Simulation summary

At the GGA-PBE level, WNi$_{2}$Os$_{3}$ (No. 11) shows a cell volume per atom of 13.4 Å^3/atom.
According to optB86b-vdW, IrSBr (Pmmn) has a ρ of 7.60 g/cm³ and a formation energy with respect to competing phases of 25 meV atom⁻¹.
According to r²SCAN, lithium zinc nitride (LiZnN) (No. 194) has a ΔH$_{f}$ of -0.20 eV/atom. As measured, LiZnN (F-43m) has a formation enthalpy of -137 kJ/mol (powder, high-temperature oxide melt drop solution calorimetry).
According to r2SCAN+rVV10, Li3TeS3Cl (R3m) has a ρ of 2.59 g/cm³, a formation energy with respect to competing phases of 42 meV atom⁻¹ and an E$_{coh}$ of 3.33 eV/atom.
According to r²SCAN, Han purple (BaCuSi$_{2}$O$_{6}$) (No. 10) has a magnetic moment per atom of 0.00 μB/atom.
According to r²SCAN, TiNb$_{3}$Re$_{4}$C$_{2}$ (No. 99) (ISPIN = 1) has a bulk modulus K of 289 GPa.
According to r²SCAN, cesium hexafluorouranate(V) (CsUF$_{6}$) (No. 148) (remark: the magnetic order is undecided) has a highest magnetic moment on any atom of 0.87 μB, a J$_{s}$ of 0.08 T and an energy of the lowest non-ferromagnetic order relative to the ferromagnetic state of 0.0 meV per magnetic atom.
At the r²SCAN level, Ba2CdScTe4I (Cmc21) shows a cell volume per atom of 36.1 Å^3/atom.